Ta<sub>7</sub>Fe<sub>6</sub> (No. 166)
functional: DFT (PBE)
average volume per atom: 15 A^3/atom

Ta<sub>2</sub>Fe (No. 70)
functional: DFT (PBE)
maximum atomic magnetic moment μ<sub>max</sub>: 0.60 Bohr magnetons
J<sub>s</sub>: 0.14 T
magnitude of the spin polarization at the Fermi level: 8 %
energy by which FM order is favored over the best competing order: 1.1 meV per magnetic atom

BiCuW<sub>2</sub>O<sub>8</sub> (No. 2)
functional: hybrid DFT (HSE06)
calculated E<sub>g</sub>: 2.6 eV
measured: smallest direct gap 1.97 eV (triclinic, powder, steady-state photoluminescence)

Ra2GaO3Cl (P4/nmm)
functional: DFT (r2SCAN)
magnetic moment: 0.0 μB per atom